Simulation summary

Compound & Space group & experiment & Functional & Remark & Formation energy from the elements [eV per atom] \\
\hline
SrPO3F & P21/c & - & LDA & doubtful: it includes the strain energy of another functional's geometry & -3.20 \\
CaRhPtGa$_{2}$ & P4/nmm & - & MACE-MPA-0 (machine-learned potential) & - & -0.83 \\
KLiCd$_{3}$O$_{4}$ & Cm & - & vdW-DF-cx & doubtful: it includes the strain energy of another functional's geometry & -1.39 \\
Ag$_{4}$Au$_{4}$Sn & Imm2 & - & PBEsol+D3(BJ) & doubtful: it includes the strain energy of another functional's geometry & -0.04 \\
Hf$_{2}$ScPt$_{2}$Ag$_{3}$ & Amm2 & - & MACE-MPA-0 (machine-learned potential) & - & -0.61 \\
Cs3Ag2I & C2/c & - & HSE06 & - & -0.50 \\
In$_{8}$Ge$_{2}$Sb$_{4}$SeS & Amm2 & - & AM05 & doubtful: it includes the strain energy of another functional's geometry & -0.14 \\
La$_{2}$Ni$_{3}$PdAu$_{3}$ & Cm & - & PBEsol & - & -0.51 \\
Ni2Cu3In5 & Cm & - & MACE-MPA-0 (machine-learned potential) & - & -0.06 \\
Mo$_{3}$WPt$_{8}$ & C2/m & - & PET-OMAD-S (machine-learned potential) & - & -0.39 \\
Cd$_{2}$Hg$_{2}$SeTe$_{3}$ & Pm & - & MS0 & doubtful: it includes the strain energy of another functional's geometry & -0.34 \\
Mg$_{2}$AgGaS$_{4}$ & I$\bar{4}$2m & - & r²SCAN & - & -1.15 \\
RhCu$_{2}$In & I$\bar{4}$m2 & - & HSE06 & doubtful: it includes the strain energy of another functional's geometry & -0.24 \\
V$_{2}$Mn$_{3}$Al & P4/mmm & - & MACE-MPA-0 (machine-learned potential) & - & -0.32 \\
fischesserite (Ag$_{3}$AuSe$_{2}$) & - & formation enthalpy = -77.17 kJ/mol (powder, 298.15 K, EMF of solid-state galvanic cells) & mBEEF & doubtful: it includes the strain energy of another functional's geometry & -0.10 \\
Nb$_{2}$V$_{3}$Ru$_{3}$ & Cmmm & - & r²SCAN & - & -0.29 \\